Calculated properties

Ni5Cr2O8 [Immm, orthorhombic] / r²SCAN+U / volume per atom: 9.6 Å^3/atom
Na4MoO5 [C2/c, monoclinic] / GGA-PBE / volume per atom: 13.2 Å^3/atom; vs experiment: Na4MoO5 (P-1): volume 12.72 Å³/atom (diffraction)
TlFeBr4 [Pnna, orthorhombic] / r²SCAN+rVV10 / site magnetic moment (max.): 3.76 μB / net magnetization: 0.00 T / energy by which FM order is favored over the best competing order: -13 meV per magnetic atom
RhBiPo [P213] / r²SCAN+rVV10 / bulk elastic modulus: 100 GPa
Cd2(CN2)F2 [C2/m, monoclinic] / r²SCAN / formation energy: -1.04 eV atom⁻¹
Re4BC [P-6m2, hexagonal] / r²SCAN / total magnetic moment per atom: 0.00 μB per atom
TiNbC2 [R-3m, rhombohedral] / r²SCAN / shear modulus: 210 GPa / Young modulus: 507 GPa
xenotime-type LaPO4, gap: HSE06, wavelength: 257, thickness: 500 / r²SCAN / theoretical Kane parameter E_p for the transition across the lowest direct bandgap: 0.00 eV
K3Ni2F8 [Pmma, orthorhombic] / r²SCAN+U / total magnetic moment per atom: 0.00 μB per atom
zircon GdVO4 / GGA-PBE / site magnetic moment (max.): 6.83 μB / net magnetization: 0.00 T / energy by which FM order is favored over the best competing order: -2 meV per magnetic atom
ThCoNi4 [R-3m] / r²SCAN / volume per atom: 13.8 Å^3/atom
PCl5 [P-43m, cubic], compare: elements / RPBE / V_RPBE: 34.19 Å^3/atom / E_form (GGA-RPBE): -0.574 eV atom⁻¹; vs experiment: PCl5 (P4/n): formation enthalpy -443.5 kJ/mol (298 K)
CaB2C4 [C2, monoclinic] / r²SCAN / theoretical minimum direct band gap: 0.09 eV
Ti3AlC2 [P63/mmc] / r²SCAN / formation energy: -0.88 eV atom⁻¹
FeRhSi [Pnma, orthorhombic] / r²SCAN / volume per atom: 12.9 Å^3/atom
Ba2FeGeO6 [R-3m, rhombohedral] / r²SCAN+U / theoretical minimum direct band gap: 1.70 eV